Within PBE+U+D3, Cu2InAlO4 (space group C2/m) (+0.5% biaxial strain in the (010) plane) is found to have an electron effective mass of 0.44 m_e.

Within DFT-PBE, BeY2As2Te (space group P-6m2) is found to have an electron effective mass of 0.56 m_e.

Within DFT (LDA), GaAl3As3Sb (space group Cm) (shear strain of +3% between the [001] and [010] directions) (remark: doubtful) is found to have an electron effective mass of 0.31 m_e.

Within r2SCAN+rVV10, MgSnO2 (space group P4mm) is found to have an electron effective mass of 0.49 m_e.

Ge2Bi2Te5 (space group R3m) was studied in rSCAN, where its electron effective mass equals 0.20 m_e.

GeSiO4 (space group C2) was studied in DFT (LDA), where its electron effective mass equals 0.55 m_e.

Within DFT (LDA), GeSiN2O (space group Cm) is found to have an electron effective mass of 0.59 m_e.

Sc4N3F3 (space group C2) was studied in DFT-PBEsol, where its electron effective mass equals 1.83 m_e.

LiAgTaNbO6 (space group R3) was studied in PW91, where its electron effective mass equals 1.33 m_e.

GeCP2H5I3 (space group Amm2) (constrained to the SnCP2H5I3 lattice) was studied in PBE+D3(BJ), where its electron effective mass equals 0.34 m_e.

Within DFT (LDA), Bi4SSe3I4 (space group Pm) is found to have an electron effective mass of 0.29 m_e.

Sr2BiNbO6 (space group Amm2) was studied in r2SCAN+rVV10, where its electron effective mass equals 0.83 m_e.

SnZnO2 (space group P4mm) was studied in revPBE+D3 (remark: doubtful), where its electron effective mass equals 0.32 m_e.

Within GLLB-SC, InGaN2 (space group P3m1) (uniaxial strain ∥ [0001]: +0.5%) is found to have an electron effective mass of 0.10 m_e.

HfTiSi2O8 (space group I-4m2) ((001)-plane biaxial strain: +2.4%) was studied in DFT-PBEsol (remark: doubtful: the k-points may have missed a band edge, or a crossing of bands), where its electron effective mass equals 3.80 m_e.

Within DFT-r2SCAN, BaCaTi2O6 (space group P4/mmm) (uniaxial strain ∥ [110]: +1%) is found to have an electron effective mass of 0.63 m_e.

Within DFT-PBEsol, Cu2CN2 (space group I4/mmm) (remark: doubtful: the gap is so narrow that the bands may be inverted) is found to have an electron effective mass of 0.68 m_e.

Within vdW-DF-C09, Ba2ZrPbO6 (space group P4/mmm) ((110)-plane biaxial strain: +1%) is found to have an electron effective mass of 0.27 m_e.

A free-standing 2D crystal of hafnium disulfide (HfS2) (+0.75% in-plane biaxial strain) was studied in MS2, where its electron effective mass equals 0.46 m_e.

monoclinic InGaO3 (space group C2/m) (+3% equibiaxial strain in (001), other strain components zero) was studied in DFT-PBEsol, where its electron effective mass equals 0.19 m_e.

A sheet of Sn5S9Se was studied in DFT-PBEsol (remark: doubtful), where its electron effective mass equals 0.35 m_e.

zirconium titanate (ZrTiO4) (space group Cm) (+3% equibiaxial strain in (001), other strain components zero) was studied in DFT-PBEsol, where its electron effective mass equals 0.71 m_e.

Within DFT-PBEsol, HfZrSnO6 (space group P3m1) (at 5 GPa) is found to have an electron effective mass of 0.68 m_e.

cubic perovskite strontium titanate ((111)-plane biaxial strain: -4.5%) was studied in RPBE, where its electron effective mass equals 0.53 m_e. Experiment gives SrTiO3 (Pm-3m) an electron mass of 1.8 mₑ (roughly, a density-of-states mass, at light doping, below 9 K, from the electronic specific heat, on Nb-doped single crystals).

Ba3B2As4 (space group P212121) (-2% biaxial strain in the (010) plane) was studied in DFT-PBEsol, where its electron effective mass equals 0.52 m_e.

PZT 50/50 (Pb2ZrTiO6) (space group Pmm2) (initial symmetry Pmm2) was studied in r2SCAN+rVV10 (remark: doubtful), where its electron effective mass equals 1.09 m_e.

Within PBE+D3(BJ), Sb2Se2Te (space group R-3m) (+3% biaxial strain in the (0001) plane, other dimensions held) (remark: doubtful: the gap is so narrow that the bands may be inverted) is found to have an electron effective mass of 0.12 m_e.

Within DFT-PBE, BaCaAsI (space group Pmm2) (on the lattice of BaCaPI) is found to have an electron effective mass of 0.32 m_e.

Cd6ZnS7 (space group I-4m2) ((110)-plane biaxial strain: -3%) was studied in DFT-PBE, where its electron effective mass equals 0.15 m_e.

Within WC, cubic barium titanate (space group Pm-3m) ((001)-plane biaxial strain: +3%) is found to have an electron effective mass of 0.63 m_e. When BaTiO3 (P4mm) is measured, the electron mass is 6.5 m_e (n-type).

Sb2WO6 (space group Aea2) ((010)-plane biaxial strain: -2%) was studied in DFT-PBEsol (remark: doubtful), where its electron effective mass equals 0.94 m_e.

Os4GeSi3 (space group R3) (+3% equibiaxial strain in (11-20), other strain components zero) was studied in DFT-PBE (remark: doubtful), where its electron effective mass equals 1.46 m_e.